According to PET-OMAD-S (machine-learned potential), LaPdGa6 [P4/mmm] (-3.6% biaxial strain in the (110) plane) has a strain energy per atom of 13.02 meV atom⁻¹ and an average in-plane normal stress (+ tensile, − compressive) of -2.923 GPa. At the PBE+D3(BJ) level, kochkarite (PbBi4Te7) [P-3m1] (ε_biax = +1.5% in the (0001) plane) shows a cell volume per atom of 33.9 Å³/atom. According to DFT (PBE), cubic Sr2HgOsO6 [Fm-3m] has a net magnetic moment μ of 0.20 μ_B/atom. According to MACE-MPA-0 (machine-learned potential), trigonal CaGa2Si2O8 [P-3c1] has a lowest optical-branch frequency at the BZ center (negative for an imaginary mode) of 58.68 cm^-1. At the SevenNet-l3i5 (machine-learned potential) level, orthorhombic Pd3Cu3Si2 [Pmmm] (remark: without LO-TO splitting) shows a highest-frequency Γ mode without LO–TO splitting of 227 cm^-1. According to DFT-LDA, In2GaYN4 [Pm] has a me* of 0.12 m_0. According to GFN1-xTB (tight binding), a 2D sheet of carbon (uniaxial strain of -0.5% in the sheet plane, transverse to the shortest primitive vector) has a lowest optical-branch frequency at the BZ center (negative for an imaginary mode) of 765.6 cm^-1. At the DFT (PBEsol) level, SrAgFeO3 [P2/m] shows a cell volume per atom of 14.5 Å³/atom. According to DFT (PBEsol), orthorhombic RuAuGe2 [Pmn21] has a theoretical density of 11.37 g cm⁻³, a mean NN distance of 2.479 angstrom, a cell parameter a of 3.667 angstrom, a unit cell dimension b of 5.610 angstrom, a lattice constant c of 6.295 angstrom and an average distance from the Ru site to its 10 nearest neighbors of 2.729 angstrom. According to DFT (r2SCAN), orthorhombic Nb3MoO8 [Cmmm] (ε_biax = -3% in the (100) plane) has a maximum first-shell Nb–neighbour separation r_max of 2.105 angstrom and a (100) out-of-plane strain of 1.332 %. At the PET-MAD-S 1.6+D3(BJ) (machine-learned potential) level, monoclinic ZrTi3O8 [Cm] (uniaxially strained by +1% along [100]) shows a cell volume per atom of 12.1 Å³/atom. According to DFT (PBE), tetragonal SnZn3Te4 [P4/mmm] (external pressure of 2 GPa) has a cell volume per atom of 25.3 Å³/atom. At the DFT (PBEsol) level, tetragonal TiNiSi2 [P4/mmm] shows a cell volume per atom of 12.5 Å³/atom. According to DFT (r2SCAN), cubic MoSi [P213] has a formation energy of -0.32 eV atom⁻¹. At the DFT (r2SCAN) level, tetragonal AlTaCo6 [P4/mmm] (remark: doubtful: it includes the strain energy of another functional's geometry) shows a formation energy of -0.09 eV atom⁻¹. At the DFT (PBEsol) level, tetragonal LaAuSb2 [P4/nmm] shows a theoretical density of 9.514 g cm⁻³, a mean NN distance of 3.009 angstrom, a cell parameter a of 4.421 angstrom, a lattice constant c of 10.35 angstrom and an average distance from the La site to its 12 nearest neighbors of 3.346 angstrom. Measurements on it find a = 4.434, c = 10.472 Å (tetragonal ZrCuSi2 type, powder XRD).